Calculated properties

HSE06+D3 predicts that C4S6 in P21/c has a calculated energy band gap of 2.54 eV. r2SCAN gives CsRbMgCrH6 in P3m1 (no spin) a calculated energy band gap of 0.00 eV. rVV10 gives C$_{2}$Cl$_{16}$Si$_{6}$ in P$\bar{1}$, no. 2 (at 4.5 GPa) a calculated energy band gap of 4.08 eV. HISS gives MoPt2-type VPt2 in Immm a calculated energy band gap of 0.00 eV. PBEsol gives HgMnSSe in Cm, no. 8 a calculated energy band gap of 0.00 eV. HSE06+D3 predicts that C5FeO5 in C2/c (at 1 GPa) has a calculated energy band gap of 4.81 eV. HSE06 predicts that Sr$_{3}$Sc$_{2}$O$_{6}$ in I4/mmm, no. 139 has a calculated energy band gap of 4.03 eV. QSGW predicts that LaAlP$_{2}$O$_{6}$ in R$\bar{3}$m, no. 166 (at 5 GPa) (remark: doubtful: the k-points may have missed a band edge, or a crossing of bands) has a calculated energy band gap of 6.24 eV. HSE06 gives B2 cesium bromide ((110) in-plane biaxial strain of -1.6%) a calculated energy band gap of 5.55 eV. As measured, unstrained CsBr (Pm-3m) has a band gap of 7.3 eV. HSE12s predicts that Li$_{2}$MgPbS$_{4}$ in I$\bar{4}$, no. 82 has a calculated energy band gap of 2.64 eV. r2SCAN gives C$_{10}$H$_{6}$S$_{2}$ in P$\bar{1}$, no. 2 a calculated energy band gap of 2.72 eV. LDA (VWN) predicts that Co$_{4}$Ru$_{3}$Al in Cm, no. 8 has a calculated energy band gap of 0.00 eV.